Simulation summary

[DFT-PBE] ordered Hf₀.₂₅Zr₀.₇₅O₂ [P4̄m2, No. 115], +4.5% shear deformation between [001] and [110]: strain energy per atom = 0.619 meV per atom, shear stress τ = 0.561 GPa
[DFT-PBE] Sc3InAl2N6 [P4mm], +1.6% biaxial strain in the (001) plane (remark: without LO-TO splitting): highest optical phonon frequency at Γ = 801 1/cm
[PET-OMAD-S+D3(BJ) (machine-learned potential)] ordered In₀.₅Al₀.₅Sb₀.₂₅P₀.₂₅As₀.₅ [P1, No. 1], P1-ordered, unlike-pair fraction 67%: G_VRH = 28.28 GPa, E_VRH = 73.69 GPa, maximum zone-centre vibrational frequency of the computational cell = 412.8 1/cm, E − E(Pm ordering) = -0.709 meV per atom, Hill-averaged Poisson ratio = 0.303, Vickers hardness predicted by an empirical model = 4.270 GPa
[PET-OMat-S (machine-learned potential)] Co3 Ge1 Ru1 Si3 [R3, No. 146]: G_VRH = 94.33 GPa, E_VRH = 243.9 GPa, elastic tensor component C11 = 316.5 GPa, elastic tensor component C12 = 129.6 GPa, elastic tensor component C13 = 133.0 GPa, elastic tensor component C33 = 344.7 GPa
[WC] B1 C1 Co1 [P6̄m2, No. 187]: net magnetic moment μ = 0.54 μB per atom
[DFT (LDA)] Co9 Nb1 Ta2 [P3̄m1, No. 164], uniaxial ε_[112̄0] = +3%, ε⊥ = 0: density of electronic states g(E) within roughly 0.4 eV on either side of the Fermi level = 1.220 states/eV per atom
[GFN1-xTB (tight binding)] C1 Ge5 Si2 [P3m1, No. 156], +1.5% [112̄0] uniaxial strain: density of electronic states g(E) within roughly 0.2 eV on either side of the Fermi level = 0.104 states/eV per atom, strain energy per atom = 0.567 meV per atom, uniaxial stress σ (positive in tension) = 0.719 GPa
[DFT-PBEsol] Sn5SiGe6 [P3m1], +2% biaxial strain in the (11-20) plane: εzz (z normal to the (112̄0) plane) = -1.321 %
[DFT-PBE] Au3 Rb3 Sb2 [R3̄m, No. 166]: a-axis lattice constant = 6.662 angstrom, cell length c = 21.98 angstrom, ρ = 6.432 g/cm³, mean nearest-neighbor separation = 3.094 angstrom, shortest Sb–neighbor distance in the first coordination shell = 2.685 angstrom, distance from antimony to the furthest atom in its first coordination sphere = 2.685 angstrom; vs experiment: a = 6.443, c = 21.69 Å (diffraction)
[PBE+U] Ag1 Bi1 Fe2 O4 [P4/nmm, No. 129]: net magnetic moment μ = 0.00 μB per atom
[DFT-PBE] LaFeAl2O6 [R32], on the lattice of LaLuAl2O6: mean nearest-neighbor separation = 1.983 angstrom, average distance from the Fe site to its 3 nearest neighbors = 2.036 angstrom
[DFT-PBEsol] ordered Mg₀.₅Zn₀.₅S₀.₅Se₀.₅ [R3m, No. 160]: ΔHf = -0.90 eV/atom
[PBE+D3(BJ)] TiSnS3Se [P3m1]: ΔHf = -0.87 eV/atom
[DFT (LDA)] CdHg4S5 [I-4m2], +4.5% uniaxial strain along [110], other dimensions held: strain energy per atom = 11.56 meV per atom, uniaxial stress σ (positive in tension) = 3.277 GPa
[DFT-PBEsol] Ge1 Hg1 Se2 [Pmn2₁, No. 31], (001) in-plane biaxial strain of +1.2%: distance from selenium to the furthest atom in its first coordination sphere = 3.114 angstrom, εzz (z normal to the (001) plane) = -0.487 %
[DFT-PBE] cubic BaTiO₃: average volume per atom = 13.1 Å3/atom; vs experiment: volume = 12.89 Å³/atom (diffraction)